| compound | space group | system | method | remark | mean atomic volume [Å³ per atom] | measured |
|---|---|---|---|---|---|---|
| NiFeTa₂S₂ | Pm | - | PBE | - | 14.9 | - |
| CdCaAsI | Pmm2 | - | PBE | - | 39.8 | - |
| ZrPtSi2 | Pmn21 | +1.5% biaxial strain in the (001) plane | PBEsol | - | 15.7 | - |
| Al₂Ga₂InP₅ | R3m | - | GFN1-xTB (tight binding) | - | 22.7 | - |
| WVSi₄ | C2/m | - | MACE-MPA-0 (machine-learned potential) | - | 13.2 | - |
| Ir₃Cr | Pm3̄m | - | LDA | - | 13.2 | - |
| SnSeTe | P3m1 | -0.75% uniaxial strain along [1-100] | PBE+D3(BJ) | - | 27.1 | - |
| AgTaO3 | Pm-3m | -3% biaxial strain in the (001) plane | LDA | - | 11.5 | unstrained AgTaO3 (R3c): volume 12.10 Å³/atom (diffraction) |
| AlFeMnSb | P2₁ | -1.5% uniaxial strain along [001] | PBE | - | 14.7 | - |
| Hg4ZnSe5 | R3m | -0.5% biaxial strain in the (0001) plane | CHGNet 0.3.0 (machine-learned potential) | - | 29.2 | - |
| ZrPbSr₂O₆ | Fm3̄m | at 7.5 GPa | r²SCAN | - | 14.0 | - |
| δ-molybdenum mononitride | P6₃mc | -3% uniaxial strain along [1-100] | PET-MAD-S 1.6 (machine-learned potential) | - | 9.9 | unstrained MoN (P63mc): volume 10.01 Å³/atom (diffraction) |
| CoTi | Pm3̄m | - | PBEsol | - | 12.6 | - |
| VCoSi₂ | P4/mmm | - | PBE | - | 11.8 | - |
| ordered Sn₀.₁Si₀.₄Ge₀.₅ | I4̄ | +0.8% uniaxial strain along [001] | PBEsol | - | 22.7 | - |
| ordered In₀.₂Ga₀.₈Sb | R3m | - | r²SCAN | - | 30.1 | - |
| ordered Sc₀.₇₅Ga₀.₂₅N | Cmmm | - | r2SCAN+SOC | - | 10.9 | - |
| TiHfPb₂O₆ | Pmm2 | - | PBEsol+U | - | 13.3 | - |
| Hg-1223 (Cu₃Ca₂Ba₂HgO₈) | - | +0.75% biaxial strain in the (100) plane | CHGNet 0.3.0 (machine-learned potential) | - | 15.4 | - |
| SiSn | P3m1 | +1% biaxial strain in the (11-20) plane | GFN1-xTB (tight binding) | - | 27.5 | - |
| InLi₂Cl₅ | I4/m | - | SevenNet-l3i5 (machine-learned potential) | - | 23.7 | - |
| zinc-blende gallium antimonide | F4̄3m | +2% biaxial strain in the (001) plane | PBE | - | 30.7 | - |
| AgZr₃ | Pm3̄m | -1% biaxial strain in the (001) plane | r²SCAN | - | 21.1 | unstrained AgZr3 (P4/mmm): volume 20.78 Å³/atom (diffraction) |
| Ga₃InSe₂S₂ | P3m1 | +2% biaxial strain in the (0001) plane | PBE+D3(BJ) | - | 25.0 | - |
| B-tantalum pentoxide | - | +2.25% biaxial strain in the (010) plane | r²SCAN | - | 12.3 | unstrained Ta2O5 (Pmmm): volume 12.73 Å³/atom (diffraction) |
| InGaAl2N4 | P3m1 | +2% biaxial strain in the (11-20) plane | PBEsol | - | 12.2 | - |
| bcc gallium | Im3̄m | - | PET-OMat-S (machine-learned potential) | - | 19.3 | Ga (Cmcm): volume 18.63 Å³/atom (220 K, diffraction) |
| beta-LiAl | Fd-3m | -2% biaxial strain in the (111) plane | MACE-MPA-0 (machine-learned potential) | - | 15.4 | - |
| CdS | P3221 | - | PET-MAD-S 1.6+D3(BJ) (machine-learned potential) | doubtful | 19.8 | CdS (F-43m): volume 24.81 Å³/atom (diffraction) |
| ordered Si₀.₅Ge₀.₅ | P6₃/mmc | -1.2% uniaxial strain along [11-20] | Tersoff (force field) | - | 21.1 | - |
| Mn₂BiScO₆ | R3 | +1.2% uniaxial strain along [0001] | PBEsol | - | 11.4 | - |
| Hg₂La | P6/mmm | - | PBEsol | - | 25.3 | volume 25.83 Å³/atom (diffraction) |